First-principles data

According to DFT-PBEsol, MgZn5Te6 in P3m1 has a volume of 28.8 Å³ per atom.
According to DFT (LDA), Ti2V3Mn in R-3m has a volume of 13.4 Å³ per atom.
According to DFT (r2SCAN), Ca2Ni4B4ON in Cmmm has a volume of 10.4 Å³ per atom.
At the hybrid DFT (HSE06) level, Pd9CdIn2 in P-3m1 shows a volume of 16.0 Å³ per atom.
According to r2SCAN0, ordered Cd0.2Mg0.8O in I-4m2 has a volume of 12.4 Å³ per atom.
According to DFT (r2SCAN), ordered Cd0.25Zn0.75Te in P-4m2 has a volume of 30.1 Å³ per atom.
According to PBEsol+D3(BJ), zinc-blende BeSe in F-43m (at 20 GPa) has a volume of 13.8 Å³ per atom.
At the hybrid DFT (HSE06) level, Al3Ga2Sb2As3 in Cm (-0.5% biaxial strain parallel to (001)) shows a volume of 25.1 Å³ per atom.
According to DFT (r2SCAN), CdNbPt2 in P4/mmm has a volume of 16.6 Å³ per atom.
At the mBEEF level, Nb7Au in P4/mmm shows a volume of 17.4 Å³ per atom.
According to DFT-PBEsol, Mg5S3Te2 in I-4m2 has a volume of 26.4 Å³ per atom.
According to PET-OMAD-S+D3(BJ) (machine-learned potential), HfSiC2 in P3m1 (uniaxial strain ε = +0.5% along [0001]) has a volume of 12.8 Å³ per atom.
According to PET-OMAD-S (machine-learned potential), Ruddlesden-Popper Ba2SnO4 in I4/mmm has a volume of 16.3 Å³ per atom. Experiment gives Ba2SnO4 (I4/mmm) a volume of 16.17 Å³/atom (diffraction).
According to DFT-PBEsol, KNaAu2Se2 in Amm2 has a volume of 27.2 Å³ per atom.
According to PET-OMat-S+D3(BJ) (machine-learned potential), HgZn2SSe2 in Imm2 has a volume of 23.6 Å³ per atom.
At the mBEEF level, Ba2LaTaO6 in C2/m shows a volume of 16.2 Å³ per atom.